Computed values

According to DFT-PBE, W2MnSi (Fm-3m) (remark: not the ground state; doubtful) has a magnetic moment of 0.40 μB/atom.
At the DFT-PBE level, 4H-ZnS shows a min. optical phonon freq. at Γ (imag. as negative) of 54.07 cm-1 and an average high-frequency dielectric constant of 5.886. Experiment gives ZnS (phase not stated) an electronic permittivity of 5.13 (square of refractive index).
At the DFT (r2SCAN) level, LaRhGe3 (I4mm) (+3% (110) biaxial strain) shows an a of 4.455 Å, a unit-cell edge length c of 10.38 Å, a crystal density of 7.420 g cm⁻³, an average nearest-neighbor distance ⟨dNN⟩ of 2.598 Å, a shortest La–neighbor distance in the first coordination shell of 3.158 Å and a d_max from La to its first coordination shell of 3.649 Å. Experiment gives unstrained LaRhGe3 (I4mm) a = 4.42, c = 10.046 Å (300 K, neutron powder diffraction).
According to AM05, Mg2ZrTiO6 (Fm-3m) has a calculated Eg of 1.23 eV.
According to MS2, TiSiO4 (P2/c) has a calculated Eg of 2.90 eV.
At the PET-OMat-S (machine-learned potential) level, Mg2Zn3S4Se (R3m) shows a modulus of rigidity (Hill average) of 24.34 GPa, an E_VRH of 64.18 GPa, a stiffness matrix element C11 of 93.60 GPa, a stiffness matrix element C12 of 43.94 GPa, a stiffness matrix element C13 of 36.29 GPa and a stiffness matrix element C33 of 110.1 GPa.
According to DFT-PBEsol, C54 TiSi2 (Fddd) (+2% biaxial strain in the (001) plane) has a density of electronic states g(E) within roughly 0.2 eV on either side of the Fermi level of 0.363 states/eV per atom, a ΔE vs. the undeformed cell of 10.71 meV per atom and a ⟨σ∥⟩ (tension positive) of 6.096 GPa.
At the DFT-PBEsol level, GeSc2Se2Te2 (I-4m2) (under 1 GPa pressure) shows a mean atomic volume of 25.0 Å3/atom.
At the PBEsol0 level, AuNaTe4 (P2/c) shows a calculated minimum direct band gap of 1.998 eV.
At the DFT-PBE level, a two-dimensional structure of HfSSe shows an IP of 5.94 eV.
According to DFT-PBE, TaCd3 (Pm-3m) has a compression modulus of 101 GPa.
At the DFT-PBE level, Mg2PbP2 (P-4m2) (remark: without LO-TO splitting) shows a maximum zone-center phonon frequency (no LO-TO splitting) of 256 cm-1.
At the PET-OMAD-S (machine-learned potential) level, LaY3Pt4Bi4 (Cm) (biaxially strained by +2.4% in the (001) plane, cell otherwise fixed) shows a ΔE vs. the undeformed cell of 17.77 meV per atom and a ⟨σ∥⟩ (tension positive) of 4.429 GPa.
According to DFT-PBEsol, Cs4LiAgV2O8 (Cm) (uniaxial strain ∥ [100]: +1.5%) has a ΔE vs. the undeformed cell of 0.274 meV per atom and a uniaxial stress (tension positive) of 0.394 GPa.
According to DFT-PBE, TaCrC2 (P4/mmm) has a stiffness matrix element C12 of 177.7 GPa, a stiffness matrix element C13 of 100.8 GPa, a stiffness matrix element C33 of 596.9 GPa, a stiffness matrix element C44 of 145.0 GPa and a highest spin magnetic moment among all atomic sites of 1.954 μ_B.
At the DFT-PBE level, WNb2 (Fmmm) (on the lattice of WMo2) shows a density of electronic states g(E) within roughly 0.2 eV on either side of the Fermi level of 0.698 states/eV per atom and a mean Fermi velocity ⟨vF⟩ of 7.007 10⁵ m/s.